First-principles data

SrNiN (space group P4/mmm) was studied in DFT (r2SCAN), where its mean atomic volume equals 17 A^3/atom.

Within r2SCAN+rVV10, La6TcCl10 (space group P1) is found to have a mean atomic volume of 29 A^3/atom.

In experiments on Cd2Re2O7 (Fd-3m), the volume is 12.13 Å³/atom (diffraction). Within DFT-PBE, cubic pyrochlore Cd2Re2O7 is found to have a mean atomic volume of 13 A^3/atom.

Ba6IrTe2I3 (space group C2/m) was studied in r2SCAN+rVV10, where its mean atomic volume equals 42 A^3/atom.

Within r2SCAN+rVV10, Cs2LiNpCl6 (space group Fm-3m) is found to have a mean atomic volume of 29 A^3/atom.

Within DFT (r2SCAN), Li2IrO3 (space group C2/c) is found to have a mean atomic volume of 9 A^3/atom.

YZr3 (space group P-6m2) was studied in DFT (r2SCAN), where its mean atomic volume equals 25 A^3/atom.

Within DFT (r2SCAN), Ca2SnN (space group P21/m) is found to have a mean atomic volume of 23 A^3/atom.

In experiments on Rb3Sb2Br9 (P-3m1), the volume is 37.89 Å³/atom (diffraction). Within revTPSS, Rb3Sb2Br9 (space group P-3m1) is found to have a mean atomic volume of 38 A^3/atom.

Within DFT (r2SCAN), Ba5Si2Bi (space group I4/mcm) is found to have a mean atomic volume of 40 A^3/atom.

BaRuB (space group P4/nmm) was studied in r2SCAN+rVV10, where its mean atomic volume equals 25 A^3/atom.

Within r2SCAN+rVV10, K3NpSb3Se8 (space group R-3m) is found to have a mean atomic volume of 31 A^3/atom.